Calculated properties

Sn2Cd4Se3Te3 (Cm) / DFT (PBEsol) / formation energy from the elements: -0.37 eV per atom
TiMoN2 (R-3m) / SevenNet-0 (machine-learned potential) / formation energy from the elements: -1.07 eV per atom
Ga3AlSb4 (Cm), Cm order with 46% unlike pairs / PET-OMAD-S (machine-learned potential) / formation energy from the elements: -0.12 eV per atom
TlCrTe2 (P4/mmm) / PET-OMat-S (machine-learned potential) (remark: doubtful: it relaxed to a cell whose proportions differ from the given one's by over 8%) / formation energy from the elements: 0.26 eV per atom
Zr2In3Al3 (P-4m2) / PET-OMAD-S (machine-learned potential) / formation energy from the elements: -0.33 eV per atom
TiNbNO3 (P2_1) / MACE-MPA-0 (machine-learned potential) / formation energy from the elements: -2.41 eV per atom
HfZrMoN3 (P3m1) / r2SCAN+rVV10 (remark: doubtful: it includes the strain energy of another functional's geometry) / formation energy from the elements: -1.48 eV per atom
Bi4SSe5, sheet / DFT (PBE) (remark: doubtful: it includes the strain energy of another functional's geometry) / formation energy from the elements: -0.38 eV per atom
Sc2BiAlO6 (P-6m2) / DFT (r2SCAN) / formation energy from the elements: -2.79 eV per atom
CuSe (Fm-3m) / PET-OMAD-S (machine-learned potential) (remark: doubtful: it includes the strain energy of another functional's geometry) / formation energy from the elements: -0.08 eV per atom [observed: CuSe (P63/mmc): formation enthalpy = -39.6 kJ/mol (at 298 K, by calorimetry)]
MoReS3Te (P3m1) / PBE+D3(BJ) / formation energy from the elements: -0.47 eV per atom
Pt3Al (Pm-3m) / DFT (PBEsol) / formation energy from the elements: -0.71 eV per atom [observed: Pt3Al (P4/mbm): formation enthalpy = -280 kJ/mol (quoted from the de Boer 1988 and Pretorius 1991 compilations)]
SnSi3Ge4 (P3m1) / DFT (PBE) / formation energy from the elements: 0.09 eV per atom
Pt2Co2SiGe3 (Pm) / MACE-MPA-0 (machine-learned potential) / formation energy from the elements: -0.40 eV per atom
HfZrTi2Cr8 (P3m1) / r2SCAN+rVV10 (remark: doubtful: it includes the strain energy of another functional's geometry) / formation energy from the elements: 0.13 eV per atom
Ta2VSi6 (C222) / MACE-MPA-0 (machine-learned potential) / formation energy from the elements: -0.47 eV per atom
Sr2TiRuO6 (P4/mmm) / DFT (r2SCAN) (remark: doubtful: it includes the strain energy of another functional's geometry) / formation energy from the elements: -2.77 eV per atom
WSeTe (P63mc) / DFT (r2SCAN) (remark: doubtful: it includes the strain energy of another functional's geometry) / formation energy from the elements: -0.31 eV per atom
V3In2N (P4132) / TPSS (remark: doubtful: it includes the strain energy of another functional's geometry) / formation energy from the elements: -0.15 eV per atom
ScSi2NbO8 (I-4m2) / DFT (LDA) (remark: doubtful: it includes the strain energy of another functional's geometry) / formation energy from the elements: -3.24 eV per atom
CuGaAsCl (I212121) / PET-OMAD-S (machine-learned potential) / formation energy from the elements: -0.24 eV per atom
ZrS2 (Fm-3m) / MACE-MPA-0 (machine-learned potential) / formation energy from the elements: -1.28 eV per atom [observed: ZrS2 (hexagonal, P-3m1): formation enthalpy = -577.4 kJ/mol (298 K)]
CoAgGe2 (Pmn21) / DFT (PBE) / formation energy from the elements: 0.08 eV per atom
Ga8PAs7 (Pm) / PET-OMAD-S (machine-learned potential) / formation energy from the elements: -0.32 eV per atom
Dy4Cr3Si6 (R-3m) / DFT (PBE) / formation energy from the elements: 0.13 eV per atom
Hg3P2 (Pn-3m) / PET-MAD-S 1.6 (machine-learned potential) / formation energy from the elements: 0.51 eV per atom
SnSiGe2 (P3m1), P3m1 order with 17% unlike pairs / DFT (LDA) (remark: doubtful: it includes the strain energy of another functional's geometry) / formation energy from the elements: 0.08 eV per atom
HfSnS4 (P2_1/c) / PET-OMat-S (machine-learned potential) / formation energy from the elements: -0.82 eV per atom
Cu2InScO4 (P2/m) / MACE-MPA-0+D3(BJ) (machine-learned potential) / formation energy from the elements: -1.87 eV per atom
MgZnGa4O8 (F-43m) / SevenNet-0 (machine-learned potential) / formation energy from the elements: -1.99 eV per atom
α-quartz GeO2 (P3_221) / DFT (PBE) / formation energy from the elements: -1.43 eV per atom [observed: formation enthalpy = -550 kJ/mol (298 K, thermochemical tables)]
B2 MgSc (Pm-3m), started as CsCl type / DFT (PBEsol) / formation energy from the elements: -0.03 eV per atom